Computed values

We ran r²SCAN on the (120) surface of Hf5Te4 (space group I4/m) and found that its E_vac − E_F is 3.44 eV.
We ran r²SCAN on the (101) facet of orthorhombic Y2Rh3Ga5 (space group Ibam, No. 72) and found that its E_vac − E_F is 3.96 eV.
We ran a model fitted to full electron-phonon transport (PBEsol, on bands fitted to HSE06's, with spin-orbit coupling) on cubic calcium hexafluorozirconate (space group Fm-3m, No. 225) and found that its peak directionally averaged thermoelectric power factor for holes, predicted by a model fit to full matrix elements is 2.8 μW/(cm K²).
When cubic Ba6ZrO8 (space group Fm-3m, No. 225) is calculated with HSE (remark: with a line 94% as strong at 285 cm⁻¹), the HSE06 frequency of the most intense IR mode is 138 1/cm.
When YCuS2 (space group P63/mmc) is calculated with r²SCAN, the mean atomic volume is 25.5 A^3/atom. Measurements on YCuS2 (Pnma) find a volume of 21.06 Å³/atom (diffraction).
When zinc-blende aluminum antimonide is calculated with r²SCAN, the lattice contribution to the thermal conductivity at 300 K, maximized over direction (Boltzmann equation, r2SCAN functional) is 61.50 W/m-K.
We ran r²SCAN on the (104) facet of tetragonal ThCu2Si2 (space group I4/mmm, No. 139) and found that its surface formation energy is 1.44 J m⁻².
When tetragonal SrTh2Te5 (space group I4/mcm, No. 140) is calculated with r2SCAN+rVV10, from the elastic constants, the polycrystalline longitudinal sound velocity is 3.14 km/s, the v_t (polycrystal) is 1.73 km/s and the θ_D from the elastic constants C_ij is 177 K.